At the PBEsol level, Fe4SeTe3 (space group Fmm2) shows a net magnetic moment of 0.94 μB/atom. At the PBE level, GaAl3P2As2 (space group Fmm2, no. 42) shows a formation energy of -0.51 eV/atom. At the PBEsol level, a neutral H_i center in zincblende zinc oxide (32 atoms/cell) shows a theoretical widest gap near the Fermi level of 0.523 eV and a theoretical gap between filled and empty levels of 0.000 eV. Experiment gives undoped ZnO (zinc blende, F-43m) a band gap of 3.27 eV. According to PBEsol, Sn2GeSiO8 (space group Pmmm, no. 47) has a formation energy of -1.86 eV/atom. According to PW91, PbBaSO5 (space group Cm, no. 8) has an energy of mixing from Pb2SO5 and Ba2SO5 in the C2/m structure of -39.59 meV/atom. According to r²SCAN, a B_C center (next to 6 V) in WV3C4 (space group Pm-3m, no. 221) (x_B = 25%) has a density of states within about 0.4 eV of the Fermi level of 0.493 states/eV per atom. According to PBEsol, the (010) surface of ordered AlP0.75As0.25 (space group Cm, no. 8) (5.9 Å thick layer) has an ionization energy of 5.53 eV. At the HSE06@PBE level, the (010) surface of ordered Ge0.5Si0.5O2 (space group P21/c, no. 14) (4.3 Å thick layer) shows an electron affinity of 5.08 eV. According to PET-OMAD-S (machine-learned potential), Al3Ga2As2P3 (space group Cm, no. 8) has a bulk modulus of 75 GPa. According to PBEsol, the (111) surface of Fe (iron) (space group Fm-3m, no. 225) (11.8 Å thick layer) (remark: doubtful) has a density of states within about 0.2 eV of the Fermi level of 1.928 states/eV per atom. At the PBE level, NiFe5C2 (space group C2, no. 5) shows a density of states within about 0.4 eV of the Fermi level of 0.832 states/eV per atom, a spin polarisation near the Fermi level of -40.90 % and a largest spin moment on one atom of 2.000 μB. At the PBEsol level, the (11-20) surface of hexagonal antiperovskite Ba3NaN (8.3 Å thick layer) shows a surface energy of 0.29 J/m2. At the RPBE level, Li2ZnSi2O6 (space group P2) (remark: doubtful) shows a hole mass (harmonic mean over directions) of 2.086 m_e and a highest zone-centre vibration of the computed cell of 1018 cm⁻¹. According to r²SCAN, a neutral Zr-on-Si antisite (site 1 of 2) in HfZrSi2O8 (space group I-4m2) (36-atom cell, from the pure elements) (remark: doubtful: it includes the strain energy of another functional's geometry) has a formation energy of 1.75 eV. At the PBE level, wurtzite CdTe (space group P63mc) shows a lattice constant a of 4.675 Å, a lattice constant c of 7.665 Å, a density of 5.494 g/cm³, a mean distance to the nearest neighbour of 2.865 Å and a shortest distance between two atoms of 2.865 Å. Experimentally, CdTe (P63mc) has a = 4.57, c = 7.47 Å and a density of 5.9 g/cm³ (wurtzite, 300 K). According to PBEsol, the (100) surface of ZrLiSiAs (space group P4/nmm) (3.6 Å film) (remark: doubtful) has a density of states within about 0.2 eV of the Fermi level of 0.392 states/eV per atom. According to rSCAN, the (11-20) surface of GaAlNP (space group P3m1) (7.1 Å film) has an electron affinity of 4.32 eV. According to PBEsol, the (110) surface of ThGeO4 (thorium germanate) (space group I41/amd, no. 141) (12.8 Å thick layer) has an ionization energy of 7.09 eV. According to PBEsol, ordered AlP0.5As0.5 (space group R3m, no. 160) ((0001) biaxial strain ε = -1% (a {111} plane of the underlying cubic structure)) has a lattice constant a of 3.902 Å and a lattice constant c of 19.43 Å. At the PBEsol level, HfZrMo4 (space group F-43m) shows a lattice constant a of 7.512 Å. According to PW91, a two-dimensional crystal of Pt2HfS6 has an ionization energy of 6.18 eV. At the PBE0@PBE level, ordered WS1.75Te0.25 (space group P3m1, no. 156) shows a theoretical widest gap near the Fermi level of 1.484 eV and a theoretical gap between filled and empty levels of 1.484 eV. At the PBE level, quartz (silica) (space group P3221, no. 154) shows a volume of 13.4 Å³/atom. In the lab, it shows a volume of 12.62 Å³/atom (diffraction). According to MACE-MPA-0 (machine-learned potential), the (0001) surface of corundum-type In2O3 (space group R-3c) (7.4 Å film) has a surface energy of 1.07 J/m2. At the PBEsol level, the (101) surface of Co2B (space group I4/mcm) (4.8 Å film) shows a surface energy of 3.11 J/m2. According to SevenNet-l3i5 (machine-learned potential), CdSnO3 (cadmium metastannate) (space group C2/m, no. 12) (remark: without LO-TO splitting) has a highest zone-center phonon frequency of 618 cm-1. According to optB88-vdW, a Lu_Sc center in C15 Ni2Sc (1-in-8 replacement) has a density of states within about 0.4 eV of the Fermi level of 0.810 states/eV per atom. At the LDA level, a two-dimensional crystal of 2H-tungsten disulfide (space group P63/mmc, no. 194) (2L) shows an ionization energy of 5.38 eV. Experiment gives WS2 (R3m) an ionisation energy of 5.74 eV (film, 1 layer). At the PBEsol level, a neutral Mg vacancy in MgAl2S4 (space group Fd-3m) (28-atom cell) (remark: doubtful: the moment doesn't fit the electron count, so bands are partly filled on this k-mesh) shows a net spin moment of the cell of 1.165 μB and a largest spin moment on one atom of 0.128 μB. According to PBE, the (11-20) surface of SnCdPSb (space group R3m, no. 160) (8.7 Å thick layer) has a surface energy of 0.43 J/m2. At the BLYP level, the (11-20) surface of Al2BaP2 (space group P63/mmc, no. 194) (7.9 Å thick layer) shows an ionization energy of 2.50 eV. According to RPBE, TiZr3HfN5 (space group Imm2, no. 44) has a volume of 11.8 Å³/atom.